* B2NP (space group P-6m2), at 2 GPa: r2SCAN+D3(BJ) lattice constant a 2.896 Å, lattice constant c 6.832 Å, density 2.228 g/cm³, mean distance to the nearest neighbour 1.672 Å, shortest distance from B to its first shell of neighbours 1.672 Å, longest distance from B to its first shell of neighbours 1.672 Å
* Li2PbSn (space group P4/mmm), -1.5% uniaxial strain along [110]: DFT (PBE) lattice constant a 4.937 Å, lattice constant c 3.522 Å, density 6.575 g/cm³, mean distance to the nearest neighbour 3.032 Å, shortest distance from Pb to its first shell of neighbours 3.032 Å, longest distance from Pb to its first shell of neighbours 3.032 Å
* filled skutterudite Fe4SrSb12: DFT (PBE) lattice constant a 9.218 Å, density 7.513 g/cm³, mean distance to the nearest neighbour 2.618 Å; vs observed: a = 9.177 Å (powder X-ray diffraction)
* Ni5Pt4Fe2Mn (space group Pmmm, orthorhombic): DFT (PBEsol) lattice constant a 3.640 Å, lattice constant b 3.703 Å, lattice constant c 11.07 Å, density 13.81 g/cm³, mean distance to the nearest neighbour 2.551 Å
* rock-salt PbTe (space group Fm-3m): DFT (PBE) lattice constant a 6.569 Å, density 7.845 g/cm³, mean distance to the nearest neighbour 3.285 Å; vs observed: a = 6.46 Å (cubic, 298 K), density 8.24 g/cm³ (rock-salt)
* Sn2Pb2SeSTe2 (space group Pm, monoclinic), +1% biaxial strain parallel to (001): DFT (PBE) lattice constant a 7.746 Å, lattice constant b 4.469 Å, lattice constant c 7.679 Å, density 6.759 g/cm³, mean distance to the nearest neighbour 3.029 Å, shortest distance from Pb to its first shell of neighbours 2.897 Å
* KLiO8Cl2 (space group R-3m), at 5 GPa: DFT (PBEsol) lattice constant a 5.112 Å, lattice constant c 17.98 Å, density 2.999 g/cm³, mean distance to the nearest neighbour 1.613 Å, mean distance from the Cl site to its 4 nearest neighbours 1.451 Å
* CrTiSb2 (space group P-3m1, trigonal): DFT (PBEsol) lattice constant a 4.045 Å, lattice constant c 5.717 Å, density 7.039 g/cm³, mean distance to the nearest neighbour 2.711 Å
* GaInO3 (space group R32, rhombohedral), -1% biaxial strain parallel to (11-20): DFT (PBE) lattice constant a 5.317 Å, lattice constant c 13.98 Å, density 6.707 g/cm³, mean distance to the nearest neighbour 2.044 Å, shortest distance from Ga to its first shell of neighbours 1.987 Å, longest distance from Ga to its first shell of neighbours 2.102 Å
* ZrTi3NbN5 (space group I4mm), +1.2% biaxial strain in the (001) plane: DFT (r2SCAN) lattice constant a 3.123 Å, lattice constant c 21.69 Å, density 6.244 g/cm³, mean distance to the nearest neighbour 2.118 Å, shortest distance from Zr to its first shell of neighbours 2.206 Å, longest distance from Zr to its first shell of neighbours 2.235 Å
* NbRuSr2O6 (space group P4/mmm, tetragonal), at 3 GPa: DFT (PBEsol) lattice constant a 5.563 Å, lattice constant c 3.953 Å, density 6.313 g/cm³, mean distance to the nearest neighbour 2.122 Å, shortest distance from Sr to its first shell of neighbours 2.782 Å, longest distance from Sr to its first shell of neighbours 2.789 Å
* Ga7PAs6 (space group R3m, rhombohedral): DFT (PBE) lattice constant a 4.040 Å, lattice constant c 69.26 Å, density 4.928 g/cm³, mean distance to the nearest neighbour 2.464 Å, shortest distance from Ga to its first shell of neighbours 2.390 Å, longest distance from Ga to its first shell of neighbours 2.490 Å